Calculated properties

Compound  Space group  Case  Theory  Remark  Result  experiment
fcc Cu  -  -  DFT (LDA)  -  C44 97.30 GPa; Hill-averaged Poisson ratio 0.347; isotropic aggregate V_P 5.271 km s⁻¹; transverse elastic wave velocity in the polycrystal 2.549 km s⁻¹; θ_D from elastic constants 383.8 K  C44 75.46 GPa (fcc, 300 K, resonant ultrasound spectroscopy), Poisson's ratio 0.35 (fcc), longitudinal speed of sound 4560 m/s, transverse speed of sound 2300 m/s, or 2.3 km/s (298 K), Debye temperature 342 K (from elastic constants)
Sr-Pb compound Sr₅Pb₃  I4/mmm, No. 139  -  DFT-PBE  doubtful: the cell and its end members may not have kept one structure  alloy formation energy referenced to the Fm3̄m phases of strontium and lead -327.8 meV per atom  -
GaB₂N₂P  I4̄m2, No. 119  (001) in-plane biaxial strain of +3.6%  HSE03  -  calculated min. direct gap 1.746 eV  -
3C-SiC  -  ε_[110] = -1%, uniaxial  GFN1-xTB (tight binding)  -  calculated min. direct gap 3.782 eV  unstrained SiC (3C, F-43m): smallest direct gap 6.0 eV (298 K)